Calculated properties

| Crystal | Symmetry | System | Theory | Remark | Result | observed |
|---|---|---|---|---|---|---|
| Ti4MnSe8 | C2/m | - | HSE06 | doubtful | largest spin moment on one atom 4.177 μB | - |
| V2OF5 | C2, #5 | -3.6% biaxial strain in the (001) plane, other dimensions held | r2SCAN | - | largest spin moment on one atom 1.519 μB | - |
| Y2CoCrO6 | R-3, #148 | - | BEEF-vdW | - | largest spin moment on one atom 2.646 μB | - |
| NiGaF5 | Immm, #71 | on the lattice of ZnGaF5 | PBEsol | - | largest spin moment on one atom 1.724 μB | - |
| Mn2Fe3Pd2 | I4mm, #107 | on the lattice of Mn2Fe3Ni2 | PBEsol | - | largest spin moment on one atom 1.851 μB | - |
| rhombohedral CrCl3 | R-3 | - | MS2 | - | largest spin moment on one atom 2.871 μB | ordered moment 2.86 μB (single crystal, for Cr, 5.5 K, single-crystal neutron diffraction) |
| HfVSnS6 | Cm, #8 | - | LDA | - | largest spin moment on one atom 0.827 μB | - |
| Cr2NbVO8 | Pmmm, #47 | on the lattice of Ti2NbVO8 | HSE06 | - | largest spin moment on one atom 2.849 μB | - |
| CaMnF6 | R-3, #148 | - | PBEsol+U | - | largest spin moment on one atom 2.851 μB | - |
| MnCN2 | P6_3/mmc, #194 | - | r2SCAN+SOC | not the ground state | largest spin moment on one atom 4.504 μB; largest orbital moment on one atom, in size 0.001 μB | - |
| CrFe3S6 | R-3, #148 | - | HSE06 | - | largest spin moment on one atom 2.789 μB | - |
| Ta2Re2S3Te5 | P3m1, #156 | - | HSE06 | doubtful | largest spin moment on one atom 0.910 μB | - |
| rutile VO2 | - | +3.38% shear strain between [110] and [001] | HSE06 | doubtful: the cells may be in different spin or electronic states, so their differences needn't come from the stated change | largest spin moment on one atom 0.910 μB | - |
| TaNbVO6 | Cm, #8 | spins 120° spiral | PBEsol | - | largest spin moment on one atom 2.401 μB; energy relative to the parallel start 6.665 meV per V atom | - |
| Zn2V3MnO8 | R-3m, #166 | +1.5% biaxial strain in the (0001) plane | HSE06 | - | largest spin moment on one atom 4.040 μB | - |
| Li2BaCrO4 | I-42m, #121 | spins up-down-up-down | PBEsol | - | largest spin moment on one atom 1.433 μB; energy relative to the parallel start -0.845 meV per Cr atom | - |